| Formula | Space group | Case | Method | Remark | Result | observed |
|---|---|---|---|---|---|---|
| Pd₃Ru | Pm3̄m | - | PBEsol | without LO-TO splitting | top zone-centre optical mode 226 cm^-1 | - |
| Hf₃Ni₄ | R3̄ | on the lattice of Ti3Ni4 | r2SCAN | - | electronic density of states near the Fermi level (within about 0.4 eV) 0.528 states/eV per atom | - |
| Ta₄Co₇Ag | C2/m | - | r2SCAN | doubtful: it includes the strain energy of another functional's geometry | ΔEf 0.12 eV per atom | - |
| CdPbSe₂ | P6̄m2 | - | LDA | doubtful: it includes the strain energy of another functional's geometry | ΔEf -0.24 eV per atom | - |
| α-cristobalite SiO₂ | - | +2% uniaxial strain along [110] | PBE | - | ε(0) 4.0 | unstrained SiO2 (cristobalite, P41212): static permittivity = 3.81 (ceramic, microwave frequency) |
| In₂S₃ | R3̄m | - | PBE+D3(BJ) | - | mean atomic volume 22.1 Å³ per atom | In2S3 (R-3c): volume = 21.83 Å³/atom (diffraction) |
| Cu₃Zn₂ | R3̄m | - | PET-MAD-S 1.6 (machine-learned potential) | - | bulk modulus K 110 GPa | - |
| Au₂Nb₃S₆Te | P6̄2m | - | r2SCAN+rVV10 | - | electronic density of states near the Fermi level (within about 0.4 eV) 0.382 states/eV per atom | - |
| Tl3AsS3 | R3m | at 0.5 GPa | PBE | - | mean atomic volume 28.2 Å³ per atom | Tl3AsS3 (R3m) at ambient pressure: volume = 26.41 Å³/atom (diffraction) |
| B8 FeO | P6₃/mmc | - | r2SCAN | - | electronic density of states near the Fermi level (within about 0.2 eV) 0.670 states/eV per atom; mean Fermi velocity ⟨vF⟩ 2.047 10⁵ m/s; highest spin moment of any atom 3.517 Bohr magnetons | FeO (Fm-3m): ordered moment = 4.03 μB (for Fe, for the composition Fe₀.₉₉O, at 8 K, by neutron diffraction, on a powder) |
| wurtzite GaP | - | -1.5% biaxial strain in the (0001) plane | PET-OMat-S (machine-learned potential) | - | mean atomic volume 20.4 Å³ per atom | unstrained GaP (F-43m): volume = 20.24 Å³/atom (diffraction) |
| CdCl2-type NiCl2 | R-3m | - | rev-vdW-DF2 | - | highest spin moment of any atom 1.422 Bohr magnetons | ordered moment = 2.11 μB (CdCl2 type, for Ni) |
| In3Ag5O4 | C2/m | - | MACE-MPA-0 (machine-learned potential) | - | mean atomic volume 19.8 Å³ per atom | - |
| ordered In₀.₄Ga₀.₆Sb | R3m | - | r2SCAN | - | mean atomic volume 31.4 Å³ per atom | - |
| CuBiPCl | R3m | at 1 GPa | PBE | - | cell length a 3.841 angstrom; c-axis length 24.52 angstrom; theoretical density 5.391 g/cm³; mean nearest-neighbour distance 2.361 angstrom; average distance from the P site to the atoms in its nearest-neighbour shell 2.190 angstrom | - |
| Cs₂AgTaS₄ | Fddd | +3% uniaxial strain along [100] | PBEsol | - | maximum first-shell bond length around sulfur 2.541 angstrom; average transverse strain -0.730 % | - |
| ordered In₀.₂₅Ga₀.₇₅Se₀.₇₅S₀.₂₅ | P3m1 | +3% uniaxial strain along [1-100] | PET-MAD-S 1.6+D3(BJ) (machine-learned potential) | - | mean atomic volume 25.1 Å³ per atom | - |
| NbFeCo3Cu3 | P-4m2 | - | MACE-MPA-0 (machine-learned potential) | - | elastic modulus C44 93.58 GPa | - |
| cubic Na₃Bi | - | - | PET-OMat-S (machine-learned potential) | - | bulk modulus K 19 GPa | - |
| BiVO₄ | P1̄ | at 5 GPa | PBE | - | computed energy band gap 1.76 eV | - |
| Ti₂CN | Cmmm | - | PBEsol | - | mean atomic volume 9.6 Å³ per atom | - |
| Ge3Si2C7 | Cm | - | PET-MAD-S 1.6 (machine-learned potential) | - | ΔEf 0.77 eV per atom | - |
| B2 IrAl | Pm-3m | - | LDA | doubtful | electronic density of states near the Fermi level (within about 0.2 eV) 0.254 states/eV per atom | - |
| TiMnGa2 | Cmmm | +2.25% biaxial strain in the (001) plane | LDA | - | net magnetization 0.55 μB/atom | - |
| SiGe5P8 | Pm | - | SevenNet-0 (machine-learned potential) | - | mean atomic volume 23.2 Å³ per atom | - |
| Au₂O₃ | Fdd2 | - | PBEsol | - | mean atomic volume 13.2 Å³ per atom | volume = 12.95 Å³/atom (diffraction) |
| GeSe | - | two-dimensional crystal | PBEsol | - | lowest Γ-point phonon frequency excluding acoustic modes (imaginary reported as negative) 72.00 cm^-1 | - |
| In₄CN₃ | Pm3̄m | - | SCAN | - | electronic density of states near the Fermi level (within about 0.2 eV) 0.318 states/eV per atom | - |
| TaMnH | Amm2 | - | LDA | - | computed energy band gap 0.00 eV | - |
| CsOs2O6 | Fd-3m | +1.5% biaxial strain in the (001) plane | PET-OMAD-S (machine-learned potential) | - | strain energy Es 5.063 meV/atom; mean in-plane stress σ∥ (positive = tensile) 3.659 GPa | - |
| WMo3S7Se | P3m1 | -1% biaxial strain in the (0001) plane | vdW-DF-C09 | - | electron effective mass m* 0.60 m0 | - |
| InGaAlSb₃ | P3m1 | - | r2SCAN | - | θD^el 246.8 K | - |